Formula & Symmetry & System & Functional & Remark & Result & experiment \\
\hline
In2Al3P5 & I-4m2 & at 2 GPa & GFN1-xTB (tight binding) & - & frequency of the lowest Γ-point optical mode (negative values denote imaginary frequencies) 46.34 cm-1 & - \\
WSi5C6 & P3m1 & - & PET-MAD-S 1.6 (machine-learned potential) & - & frequency of the lowest Γ-point optical mode (negative values denote imaginary frequencies) 87.55 cm-1 & - \\
TlIn3H4Se4 & P1 & - & r2SCAN+D3(BJ) & doubtful: the result may have an error that comes from the set-up or the analysis & frequency of the lowest Γ-point optical mode (negative values denote imaginary frequencies) -60.29 cm-1 & - \\
Ba2CrSbO6 & Fm-3m & -0.75% biaxial strain in the (111) plane & DFT (r2SCAN) & - & frequency of the lowest Γ-point optical mode (negative values denote imaginary frequencies) 133.0 cm-1 & - \\
CuSbS & Pmn21 & - & DFT (PBEsol) & - & frequency of the lowest Γ-point optical mode (negative values denote imaginary frequencies) 61.95 cm-1 & - \\
Sn2SSeTe2 & P3m1 & +1% biaxial strain in the (0001) plane & rVV10 & doubtful: it relaxed to a cell whose proportions differ from the given one's by over 8% & frequency of the lowest Γ-point optical mode (negative values denote imaginary frequencies) 18.86 cm-1 & - \\
Ba4PtP & P2/m & +0.5% biaxial strain in the (010) plane & DFT (r2SCAN) & - & frequency of the lowest Γ-point optical mode (negative values denote imaginary frequencies) 45.89 cm-1 & - \\
Ru5Ni & P-6m2 & +3.6% uniaxial strain along [1-100], other dimensions held & DFT (PBEsol) & - & frequency of the lowest Γ-point optical mode (negative values denote imaginary frequencies) 79.82 cm-1 & - \\
WPd3 & I4/mmm & - & rev-vdW-DF2 & - & frequency of the lowest Γ-point optical mode (negative values denote imaginary frequencies) 119.4 cm-1 & - \\
Fe2Rh & Fd-3m & - & hybrid DFT (HSE06) & doubtful & frequency of the lowest Γ-point optical mode (negative values denote imaginary frequencies) -56.94 cm-1 & - \\
HfSnGe2O8 & Imm2 & - & PET-MAD-S 1.6 (machine-learned potential) & - & frequency of the lowest Γ-point optical mode (negative values denote imaginary frequencies) 75.20 cm-1; average lattice thermal conductivity at 300 K 10.18 W/m·K; orientation-averaged phonon thermal conductivity at 300 K for isotopically pure material 10.32 W/m·K & - \\
Bi4Sb2S3 & P-3m1 & - & rVV10 & - & frequency of the lowest Γ-point optical mode (negative values denote imaginary frequencies) -53.74 cm-1 & - \\
TaPt & Pmma & - & EAM (force field) & doubtful: it relaxed to a cell whose proportions differ from the given one's by over 8% & frequency of the lowest Γ-point optical mode (negative values denote imaginary frequencies) -69.56 cm-1 & - \\
CH4 & I-43m & at 2 GPa & HSE06+D3 & doubtful: the pseudopotential, basis or grid may have caused an error & frequency of the lowest Γ-point optical mode (negative values denote imaginary frequencies) 231.7 cm-1 & - \\
InSe & Pnnm & - & DFT (PBEsol) & doubtful: it relaxed to a cell whose proportions differ from the given one's by over 8% & frequency of the lowest Γ-point optical mode (negative values denote imaginary frequencies) 35.87 cm-1; average lattice thermal conductivity at 300 K 2.462 W/m·K; orientation-averaged phonon thermal conductivity at 300 K for isotopically pure material 2.483 W/m·K & InSe (R3m): thermal conductivity 0.76 W/(m K) (along c, 295 K, time-domain thermoreflectance) \\
BaSrSe2O6 & R-3 & - & r2SCAN+D4 & - & frequency of the lowest Γ-point optical mode (negative values denote imaginary frequencies) 70.98 cm-1; direction-averaged optical dielectric constant 3.042; zero-frequency electronic refractive index (directional average) 1.744; birefringence (n_e − n_o) -0.136 & - \\
CrTe2 & Pa-3 & - & SevenNet-l3i5 (machine-learned potential) & - & frequency of the lowest Γ-point optical mode (negative values denote imaginary frequencies) 69.67 cm-1 & - \\
ZrMnCoGe & F-43m & - & DFT (r2SCAN) & - & frequency of the lowest Γ-point optical mode (negative values denote imaginary frequencies) 198.8 cm-1 & - \\
rock salt PbSe & - & +3.6% shear strain between [001] and [110] & DFT (PBEsol) & - & frequency of the lowest Γ-point optical mode (negative values denote imaginary frequencies) 46.68 cm-1 & - \\
InGaSbN & P4/nmm & - & PET-MAD-S 1.6 (machine-learned potential) & doubtful: it relaxed to a cell whose proportions differ from the given one's by over 8% & frequency of the lowest Γ-point optical mode (negative values denote imaginary frequencies) -114.7 cm-1 & - \\
Au2AgPdIn2 & C2 & - & MACE-MPA-0 (machine-learned potential) & doubtful: the cells may differ in a second way, such as a distortion that only some of them made, so their differences needn't come from the stated change & frequency of the lowest Γ-point optical mode (negative values denote imaginary frequencies) 44.97 cm-1 & - \\
Zn4SSe2Te & Pmm2 & - & MACE-MPA-0+D3(BJ) (machine-learned potential) & - & frequency of the lowest Γ-point optical mode (negative values denote imaginary frequencies) 40.85 cm-1 & - \\
MgTiAu2Si2 & P-6m2 & - & DFT (PBEsol) & - & frequency of the lowest Γ-point optical mode (negative values denote imaginary frequencies) 80.17 cm-1 & - \\
Na2YBiSe4 & P2/m & on the lattice of Na2AcBiSe4 & MACE-MPA-0 (machine-learned potential) & - & frequency of the lowest Γ-point optical mode (negative values denote imaginary frequencies) 17.48 cm-1 & - \\
Ag2HgSnS3Se & Cm & +2% uniaxial strain along [010] & PET-MAD-S 1.6 (machine-learned potential) & - & frequency of the lowest Γ-point optical mode (negative values denote imaginary frequencies) 20.48 cm-1 & - \\
LaYCu2 & P4/mmm & - & PET-OMat-S (machine-learned potential) & - & frequency of the lowest Γ-point optical mode (negative values denote imaginary frequencies) 63.33 cm-1 & - \\
MgHfIrTl & F-43m & - & PET-OMAD-S (machine-learned potential) & - & frequency of the lowest Γ-point optical mode (negative values denote imaginary frequencies) 110.8 cm-1 & - \\
MgTiF6 & Fm-3m & - & SOGGA & - & frequency of the lowest Γ-point optical mode (negative values denote imaginary frequencies) 15.66 cm-1; direction-averaged optical dielectric constant 2.225; zero-frequency electronic refractive index (directional average) 1.492; birefringence (n_e − n_o) 0.000 & - \\
BaPt3Cu2 & P6/mmm & - & HSEsol & - & frequency of the lowest Γ-point optical mode (negative values denote imaginary frequencies) 69.08 cm-1 & - \\
Pd3Si2 & R-3m & +2.4% biaxial strain in the (0001) plane, other dimensions held & DFT (PBEsol) & - & frequency of the lowest Γ-point optical mode (negative values denote imaginary frequencies) 57.27 cm-1 & - \\
Ge3Si & P-6m2 & - & DFT (PBEsol) & - & frequency of the lowest Γ-point optical mode (negative values denote imaginary frequencies) 49.34 cm-1; average lattice thermal conductivity at 300 K 37.10 W/m·K; lattice thermal conductivity κ_⊥ (normal to c) at 300 K 42.18 W/m·K; orientation-averaged phonon thermal conductivity at 300 K for isotopically pure material 41.22 W/m·K & - \\
Ga4PSb3 & P3m1 & on the lattice of In4PSb3 & DFT (PBEsol) & - & frequency of the lowest Γ-point optical mode (negative values denote imaginary frequencies) 38.59 cm-1 & - \\